Calculated properties

At the rev-vdW-DF2 level, SnSSe (Cmc21, orthorhombic) shows an atomic volume of 24.8 Å^3/atom.
According to vdW-DF-cx, scheelite-type CaMoO4 (I41/a, tetragonal) has an atomic volume of 12.9 Å^3/atom. Experiment gives it a volume of 12.99 Å³/atom (298 K, diffraction).
At the rVV10 level, CO2 phase III (at 4 GPa) shows an atomic volume of 11.4 Å^3/atom. In the lab, CO2 (Pa-3) at ambient pressure shows a volume of 14.82 Å³/atom (150 K, diffraction).
At the r2SCAN level, InGaO3 (P61, hexagonal) shows an atomic volume of 15.8 Å^3/atom. As measured, InGaO3 (P63/mmc) has a volume of 11.42 Å³/atom (diffraction).